crystal & symmetry & system & method & remark & V/N [A^3/atom] & measured \\
\hline
platinum iridium silicide PtIrSi & P4/nmm & - & HISS+SOC & - & 14.6 & - \\
Sc3GaN4 & Cmmm & -1.5% biaxial strain in the (010) plane & DFT-PBEsol & - & 10.6 & - \\
calcium zirconium lead oxide CaZrPbO₅ & P1̄ & +2.4% uniaxial strain along [100] & DFT-PBEsol & - & 14.2 & - \\
antiperovskite Mg₃NAs & Pm3̄m & - & DFT-r2SCAN & - & 14.8 & - \\
BaBi2O4 & C2/m & - & CHGNet 0.3.0 (machine-learned potential) & - & 21.0 & - \\
CoCuAg8 & Cmmm & - & DFT-HSE06 & not the ground state & 16.7 & - \\
Zr2TiSiO8 & C222 & - & DFT-PBEsol & - & 12.0 & - \\
Co-Ni-Zn compound CoNiZn₂ & P4/mmm & - & r2SCAN+rVV10 & - & 11.7 & - \\
Rb₃K₃OSe₂ & Fmm2 & - & r2SCAN+D3(BJ)-ATM & - & 30.4 & - \\
KO₂Cl & Cmcm & - & AM05 & - & 18.9 & volume 18.07 Å³/atom (293 K, diffraction) \\
V-W compound VW & Cmmm & - & DFT-PBEsol & - & 14.4 & - \\
In₃AlGa₃SbAs₆ & Cm & - & DFT-r2SCAN & - & 25.9 & - \\
Ga3AlPAs3 & R3m & at 4 GPa & DFT-PBEsol & - & 21.0 & - \\
Nb-Ru-Rh-Al compound NbRu₂RhAl₂ & P4mm & - & DFT-r2SCAN & - & 14.2 & - \\
strontium copper silver telluride Sr₂CuAg₃Te₄ & C222 & - & PET-OMat-S (machine-learned potential) & - & 27.4 & - \\
Al₃P₂As & Imm2 & - & GFN1-xTB (tight binding) & - & 21.4 & - \\
YRh3B2 & P6/mmm & - & SOGGA & - & 12.8 & - \\
barium lead magnesium oxide BaPb₂MgO & P4/mmm & - & DFT (LDA) & - & 25.6 & - \\
cesium scandium chloride Cs₂ScCl₅ & P4/mmm & - & r2SCAN+D3(BJ)-ATM+SOC & - & 34.7 & - \\
titanium tin tantalum sulfide TiSnTaS₆ & P3m1 & - & BEEF-vdW & doubtful: it relaxed to a cell whose proportions differ from the given one's by over 8% & 22.5 & - \\
Sn₂Pb₃Se₂Te₃ & R3m & -1.6% uniaxial strain along [1-100] & DFT (LDA) & - & 29.2 & - \\
Ti-Al compound Ti₅Al₂ & C2/m & at 6 GPa & PET-OMAD-S (machine-learned potential) & - & 15.4 & - \\
In₇P₄As₂Sb & R3m & - & PET-OMat-S (machine-learned potential) & - & 28.7 & - \\
zirconium hafnium nitride Zr₂HfN & P6₃/mmc & - & MS-PBEl & - & 17.8 & - \\